First-principles data

As measured, TiO2 (Pbcn) has a band gap of 3.18 eV (powder, nanostructure, valence-loss EELS and UV-VIS diffuse reflectance). When α-PbO2-type TiO₂ is calculated with GFN1-xTB (tight binding), the calculated E_gap is 2.0 eV. Experiment gives unstrained BiNbO4 (P-1) a volume of 13.55 Å³/atom (diffraction). When orthorhombic BiNbO₄ (Cmc2₁, no. 36) (-1.5% biaxial strain in the (001) plane) is calculated with DFT-PBEsol, the volume is 13 Å³ per atom. Experimentally, Ba2BiSbO6 (R-3) has a volume of 15.66 Å³/atom (diffraction). We ran DFT-PBEsol on rhombohedral Ba₂BiSbO₆ and found that its volume is 16 Å³ per atom. We ran hybrid DFT (HSE06) on NiPO4 (I41/a) (at 6 GPa) and found that its volume is 10 Å³ per atom. When hexagonal BaHgP (P6₃/mmc, no. 194) is calculated with rev-vdW-DF2 (remark: doubtful: it includes the strain energy of another functional's geometry), the formation energy per atom is -0.6 eV atom⁻¹. We ran r²SCAN+SOC on ScRh4In3 (R-3m) and found that its mean density of states in a window of roughly ±0.2 eV centred on EF is 0.481 states/eV per atom. When rhombohedral AgCu₈ (R3̄, no. 148) is calculated with PET-OMat-S (machine-learned potential), the formation energy per atom is 0.0 eV atom⁻¹. We ran AM05 on TaRhAl5 (P4/mmm) (on the lattice of ZrRhAl5) and found that its mean density of states in a window of roughly ±0.2 eV centred on EF is 0.486 states/eV per atom. When Cs2ZrI6 (Fm-3m) is calculated with hybrid DFT (HSE06) (remark: doubtful: it includes the strain energy of another functional's geometry), the formation energy per atom is -1.5 eV atom⁻¹. We ran r²SCAN+rVV10 on tetragonal Ta₂Ru₄CoNi (P4/mmm, no. 123) (-1% uniaxial strain along [001]) and found that its mean density of states in a window of roughly ±0.2 eV centred on EF is 0.960 states/eV per atom. We ran DFT-PBEsol on Au2InSn4 (R-3m) and found that its incompressibility is 67 GPa. When cubic CuSn₂ (Fm3̄m, no. 225) is calculated with hybrid DFT (HSE06), the incompressibility is 67 GPa. When monoclinic Mo₃Se₃S₂Te (Cm, no. 8) is calculated with GFN1-xTB (tight binding) (remark: doubtful: it relaxed to a cell whose proportions differ from the given one's by over 8%), the softest optical mode frequency at q = 0 (negative if unstable) is 88.21 1/cm. We ran r²SCAN+SOC on cubic Ti₃Sn (Pm3̄m, no. 221) (on the lattice of Sc3Sn) and found that its mean density of states in a window of roughly ±0.2 eV centred on EF is 0.888 states/eV per atom, its largest atomic spin magnetic moment is 1.252 μ_B and its largest magnitude of the atomic orbital moment μL is 0.022 μ_B. When trigonal CsKTeSe (P3m1, no. 156) is calculated with SCAN, the calculated minimum direct band gap is 1.206 eV. When tetragonal Mo₄AlSn (I422, no. 97) is calculated with MACE-MPA-0 (machine-learned potential), the formation energy per atom is 0.3 eV atom⁻¹. When monoclinic Ni₂Ge₃ (C2/c, no. 15) is calculated with DFT (r2SCAN), the mean Ni-site bond distance (CN = 6) is 2.372 Å. We ran DFT (r2SCAN) on monoclinic SrTi₃O₇ (P2₁/m, no. 11) (-2% uniaxial strain along [100]) and found that its mh* (harmonic average over directions) is 2.240 m₀, its total energy per atom referenced to zero strain is 2.851 meV per atom and its σ_uniaxial (tensile > 0) is -3.557 GPa. We ran hybrid DFT (HSE06) on monoclinic Na₄GaBr₅ (C2/m, no. 12) and found that its formation energy per atom is -1.5 eV atom⁻¹. When rhombohedral Li₆UO₆ (R3̄m, no. 166) (+3% biaxial strain in the (0001) plane) is calculated with r²SCAN+D4, the softest optical mode frequency at q = 0 (negative if unstable) is 78.77 1/cm, the mean clamped-ion dielectric constant is 3.029, the n_avg (long-wavelength limit, mean over directions) is 1.740 and the birefringence (ne − no) is -0.082. When tetragonal MgBeSi₂As₄ (I4̄, no. 82) is calculated with MN15, the calculated E_gap is 3.0 eV. When rhombohedral Zr₆CSn (R3̄, no. 148) is calculated with SevenNet-0 (machine-learned potential), the formation energy per atom is -0.4 eV atom⁻¹. We ran GLLB-SC on tetragonal Hf₂SnGeO₈ (I4̄m2, no. 119) (+2.25% shear strain between [110] and [001]) and found that its electron band mass is 0.47 m₀. When tetragonal Cu₅Zn₄In (P4/mmm, no. 123) (-1.6% uniaxial strain along [110]) is calculated with r²SCAN-L, the mean density of states in a window of roughly ±0.2 eV centred on EF is 0.226 states/eV per atom. We ran DFT-PBEsol on monoclinic Cd₂ZnWO₆ (P2₁/c, no. 14) (+4.5% shear strain between [001] and [010]) (remark: doubtful) and found that its electron band mass is 0.61 m₀. When monoclinic PdNb₂Se₆ (C2/m, no. 12) (-1.5% biaxial strain in the (100) plane) is calculated with r²SCAN+D3(BJ), the mean density of states in a window of roughly ±0.2 eV centred on EF is 0.497 states/eV per atom, the total energy per atom referenced to zero strain is 2.577 meV per atom and the average in-plane stress (tensile positive) is -1.188 GPa. We ran DFT-PBEsol on FeCo2Ni (P4/mmm) and found that its mean density of states in a window of roughly ±0.2 eV centred on EF is 0.933 states/eV per atom, its average Fermi velocity is 3.263 10⁵ m/s, its degree of spin polarisation around EF is -56.00 %, its Hill-averaged shear modulus GH is 107.2 GPa, its VRH-averaged elastic modulus E is 278.4 GPa and its second-order elastic constant C11 is 309.5 GPa. We ran DFT (r2SCAN) on cubic AlSn₂TaO₆ (Fm3̄m, no. 225) and found that its mh* (harmonic average over directions) is 0.390 m₀ and its median photon energy of the optical transitions is 5.746 eV. When rhombohedral Y₂MnZrS₆ (R3, no. 146) (spins up-up-down) is calculated with DFT (r2SCAN), the largest atomic spin magnetic moment is 4.305 μ_B and the E − E(FM start) is -3.568 meV per Mn atom. We ran PET-MAD-S 1.6+D3(BJ) (machine-learned potential) on AsSe2 (C2/m) (at 8 GPa) and found that its volume is 20 Å³ per atom. When triclinic C₁₀H₆O₂ (P1̄, no. 2) is calculated with PET-OMat-S+D3(BJ) (machine-learned potential), the volume is 10 Å³ per atom. When orthorhombic Rh₃Pt₄ (Immm, no. 71) is calculated with DFT (r2SCAN), the largest Rh–ligand distance in the first coordination shell is 2.796 Å.